## monoclinic Zn2Cd2SSe2Te (Cm, monoclinic)
SevenNet-0 (machine-learned potential) results
E_form: -0.61 eV per atom

## LiGeP (P3m1)
DFT (PBEsol) results
theoretical bandgap energy: 0.39 eV

## hexagonal Mo2Si2C (P6_3/mmc, hexagonal)
HSE06 hybrid DFT results
mean density of states in a window of roughly ±0.2 eV centred on EF: 0.387 states/eV per atom

## trigonal CdHg4Zn3Te8 (P3m1, trigonal)
r²SCAN+D4 results
remark: doubtful: the gap is so narrow that the bands may be inverted
CBM effective mass: 0.03 m_e

## Rb2VI3F (Immm)
r2SCAN meta-GGA results
remark: without LO-TO splitting
top zone-centre optical mode: 292 1/cm

## Sr2AuAl (R3m), on the lattice of Sr2PdAl
rev-vdW-DF2 results
mean density of states in a window of roughly ±0.2 eV centred on EF: 0.987 states/eV per atom
Fermi velocity averaged over the Fermi surface: 3.213 10⁵ m/s

## monoclinic InGa3SbAs3 (Pm, monoclinic)
DFT (PBEsol) results
remark: without LO-TO splitting
top zone-centre optical mode: 254 1/cm

## hexagonal TeAsI (P6_3mc, hexagonal)
TASK results
CBM effective mass: 0.33 m_e

## NaScCdF6 (P3)
r2SCAN meta-GGA results
E_form: -3.38 eV per atom

## trigonal Al2BPAs2 (P3m1, trigonal), pressurized to 9 GPa
r2SCAN meta-GGA results
change in cell volume: -8.316 %

## monoclinic Au3Cu2Ag (C2/m, monoclinic)
HSE06 hybrid DFT results
theoretical bandgap energy: 0.00 eV

## rhombohedral CaNbO3 (R-3c, rhombohedral)
WC results
mean density of states in a window of roughly ±0.4 eV centred on EF: 0.334 states/eV per atom

## tetragonal Ti4ZrN4 (I4/m, tetragonal), cell parameters taken from Hf4ZrN4
SevenNet-l3i5 (machine-learned potential) results
frequency of the lowest Γ-point optical mode (negative values denote imaginary frequencies): 101.1 1/cm

## orthorhombic MnPt5 (Cmmm, orthorhombic)
WC results
net magnetic moment μ: 0.75 μB per atom

## tetragonal BaCa3Te4 (P4/mmm, tetragonal)
DFT (PBEsol) results
frequency of the lowest Γ-point optical mode (negative values denote imaginary frequencies): 33.36 1/cm
one-third of the trace of the high-frequency dielectric tensor: 6.751
n∞ (orientational average): 2.598

## rhombohedral BaHfP2 (R-3m, rhombohedral)
DFT-LDA results
E_form: -1.17 eV per atom

## cubic Pd2GeSi (Fm-3m, cubic)
r2SCAN meta-GGA results
E_form: -0.15 eV per atom

## Ga2BP3 (Imm2)
DFT-LDA results
CBM effective mass: 0.33 m_e

## monoclinic In2Ga2Te3Se3 (Cm, monoclinic)
rVV10 results
mean atomic volume: 30.0 Å3/atom

## VPdNi (P-6m2)
RPA@r²SCAN results
E_form: -0.15 eV per atom

## orthorhombic Sr5Se4Te (Immm, orthorhombic)
PET-OMat-S+D3(BJ) (machine-learned potential) results
remark: without LO-TO splitting
top zone-centre optical mode: 175 1/cm

## MgCu (Cmcm)
MS0 results
mean atomic volume: 15.7 Å3/atom

## orthorhombic InCl (indium(I) chloride) (Cmcm, orthorhombic)
TPSSh results
mean atomic volume: 29.4 Å3/atom
experiment: InCl (P213): volume 29.56 Å³/atom (diffraction)

## tetragonal ZrTaPt (P4/nmm, tetragonal)
PET-OMat-S (machine-learned potential) results
bulk modulus K: 150 GPa